| compound | space group | system | method | result | experiment |
|---|---|---|---|---|---|
| t-zirconia | - | (001)-plane biaxial strain: -1.5% | PBEsol | lattice constant a 3.533 Å; lattice constant c 5.212 Å; density 6.290 g/cm³; mean distance to the nearest neighbour 2.062 Å; shortest distance from O to its first shell of neighbours 2.062 Å; longest distance from O to its first shell of neighbours 2.062 Å | unstrained ZrO2 (tetragonal, P42/nmc): a = 5.11 Å (face-centred fluorite-type cell), density 6.1 g/cm³ (high-temperature form) |
| orthorhombic AuIn₂Sn₂ | Aea2, orthorhombic | (001)-plane biaxial strain: +4.5% | PBEsol | lattice constant a 6.559 Å; lattice constant b 6.838 Å; lattice constant c 10.93 Å; density 8.999 g/cm³; mean distance to the nearest neighbour 2.836 Å; shortest distance from In to its first shell of neighbours 2.845 Å | - |
| hexagonal Sn₃Si₃P₈ | P6̄, hexagonal | at a pressure of 2 GPa | PBEsol | lattice constant a 10.03 Å; lattice constant c 3.821 Å; density 3.433 g/cm³; mean distance to the nearest neighbour 2.318 Å; shortest distance from Si to its first shell of neighbours 2.224 Å; longest distance from Si to its first shell of neighbours 2.288 Å | - |
| orthorhombic VTaGe₄ | Pmc2₁, orthorhombic | uniaxially strained by -1% along [001] | r²SCAN | lattice constant a 3.466 Å; lattice constant b 8.744 Å; lattice constant c 6.318 Å; density 9.061 g/cm³; mean distance to the nearest neighbour 2.587 Å; shortest distance from Ta to its first shell of neighbours 2.678 Å | - |
| tetragonal CaCdSn₂ | P4/mmm, tetragonal | (001)-plane biaxial strain: +2.4% | PBE | lattice constant a 4.905 Å; lattice constant c 4.489 Å; density 5.995 g/cm³; mean distance to the nearest neighbour 3.325 Å; shortest distance from Ca to its first shell of neighbours 3.325 Å; longest distance from Ca to its first shell of neighbours 3.468 Å | - |
| Sc4AlN5 | C2/m | -1.5% biaxial strain in the (010) plane | PBE | lattice constant a 10.25 Å; lattice constant b 3.162 Å; lattice constant c 7.577 Å; density 4.288 g/cm³; mean distance to the nearest neighbour 2.166 Å; shortest distance from Al to its first shell of neighbours 2.138 Å | - |
| tetragonal NaCuO | I4/mmm, tetragonal | (001)-plane biaxial strain: -1% | PBEsol | lattice constant a 8.661 Å; lattice constant c 4.716 Å; density 3.850 g/cm³; mean distance to the nearest neighbour 1.989 Å; shortest distance from Na to its first shell of neighbours 2.329 Å; longest distance from Na to its first shell of neighbours 2.369 Å | unstrained NaCuO (I4/mmm): a = 8.87, c = 4.67 Å (diffraction) |
| TaNbO4 | Cmmm | at 12 GPa | PBE | lattice constant a 6.930 Å; lattice constant b 6.940 Å; lattice constant c 2.856 Å; density 8.169 g/cm³; mean distance to the nearest neighbour 1.992 Å; shortest distance from Nb to its first shell of neighbours 2.000 Å | - |
| ScCrO3 | R3c | spins ferromagnetic | PBE | lattice constant a 5.198 Å; lattice constant c 13.84 Å; density 4.460 g/cm³; mean distance to the nearest neighbour 2.007 Å | - |
| monoclinic HfZr₃O₈ | C2/m, monoclinic | uniaxially strained by -1.5% along [010] | PBEsol | lattice constant a 9.733 Å; lattice constant b 6.367 Å; lattice constant c 4.868 Å; density 6.386 g/cm³; mean distance to the nearest neighbour 2.078 Å; shortest distance from O to its first shell of neighbours 2.069 Å | - |
| triclinic KNiGa₃O₆ | P1̄, triclinic | - | PBE+U | lattice constant a 7.713 Å; lattice constant b 7.891 Å; lattice constant c 8.215 Å | - |
| PdTaNbS₆ | - | freestanding sheet, +3% uniaxial strain along the shortest lattice vector | PBE | lattice constant a 3.381 Å; lattice constant b 18.20 Å; mean distance to the nearest neighbour 2.419 Å; height between the outermost atoms 3.633 Å; shortest distance from S to its first shell of neighbours 2.342 Å; longest distance from S to its first shell of neighbours 2.616 Å | - |
| rhombohedral VTiCN | R3m, rhombohedral | - | LDA | lattice constant a 2.925 Å; lattice constant c 14.39 Å; density 5.829 g/cm³; mean distance to the nearest neighbour 2.057 Å; shortest distance from C to its first shell of neighbours 2.035 Å; longest distance from C to its first shell of neighbours 2.085 Å | - |
| trigonal AlB₅N₅P | P3m1, trigonal | at a pressure of 8 GPa | PBE+D3(BJ) | lattice constant a 2.619 Å; lattice constant c 16.79 Å; density 3.031 g/cm³; mean distance to the nearest neighbour 1.603 Å; shortest distance from B to its first shell of neighbours 1.512 Å; longest distance from B to its first shell of neighbours 1.798 Å | - |
| monoclinic SrV₂GeO₆ | Cc, monoclinic | - | PBE+U | lattice constant a 10.74 Å; lattice constant b 9.287 Å; lattice constant c 5.609 Å; β of the conventional cell 107.3 ° | - |
| trigonal SnGe₂Se₃ | P3̄m1, trigonal | (0001)-plane biaxial strain: -0.5% | PBE | lattice constant a 4.073 Å; lattice constant c 10.11 Å; density 5.727 g/cm³; mean distance to the nearest neighbour 2.870 Å; shortest distance from Sn to its first shell of neighbours 2.992 Å; longest distance from Sn to its first shell of neighbours 2.992 Å | - |
| w-boron nitride | P6₃mc, hexagonal | at a pressure of 8 GPa | PBE | lattice constant a 2.535 Å; lattice constant c 4.192 Å; density 3.533 g/cm³; mean distance to the nearest neighbour 1.555 Å; shortest distance from N to its first shell of neighbours 1.555 Å; longest distance from N to its first shell of neighbours 1.570 Å | BN (wurtzite, P63mc) at ambient pressure: a = 2.55 Å (300 K), density 3.487 g/cm³ |
| tetragonal Ge₂SSe | P4/mmm, tetragonal | - | LDA | lattice constant a 3.833 Å; lattice constant c 5.416 Å; density 5.347 g/cm³; mean distance to the nearest neighbour 2.708 Å | - |
| hexagonal NaNiAs₃O₉ | P6̄c2, hexagonal | - | PBE+U | lattice constant a 6.864 Å; lattice constant c 10.24 Å | - |
| tetragonal Sr₃HfTiO₇ | I4mm, tetragonal | - | PBEsol | lattice constant a 4.006 Å; lattice constant c 20.45 Å; density 6.085 g/cm³; mean distance to the nearest neighbour 2.123 Å | - |
| monoclinic In₄SiO₈ | C2/m, monoclinic | at a pressure of 3 GPa | r²SCAN | lattice constant a 12.86 Å; lattice constant b 3.153 Å; lattice constant c 10.01 Å; density 6.298 g/cm³; mean distance to the nearest neighbour 1.957 Å; shortest distance from Si to its first shell of neighbours 1.695 Å | - |
| trigonal ZrVTa₂Ti₂C₆ | P3m1, trigonal | (0001)-plane biaxial strain: -2% | PBEsol | lattice constant a 3.045 Å; lattice constant c 15.33 Å; density 9.067 g/cm³; mean distance to the nearest neighbour 2.153 Å; shortest distance from Ti to its first shell of neighbours 2.128 Å; longest distance from Ti to its first shell of neighbours 2.174 Å | - |
| HfSnSe4 | C2/m | +2.4% biaxial strain in the (100) plane | PBE+D3(BJ) | lattice constant a 13.85 Å; lattice constant b 3.861 Å; lattice constant c 13.47 Å; density 6.549 g/cm³; mean distance to the nearest neighbour 2.690 Å; shortest distance from Sn to its first shell of neighbours 2.720 Å | - |
| tetragonal CsO2 | I4/mmm | -2.4% biaxial strain in the (001) plane | PBEsol | lattice constant a 4.219 Å; lattice constant c 7.174 Å; density 4.288 g/cm³; mean distance to the nearest neighbour 1.865 Å; shortest distance from Cs to its first shell of neighbours 2.917 Å; longest distance from Cs to its first shell of neighbours 3.058 Å | unstrained CsO2 (tetragonal, I4/mmm): a = 6.28 Å (powder X-ray diffraction), density 3.77 g/cm³ (298 K) |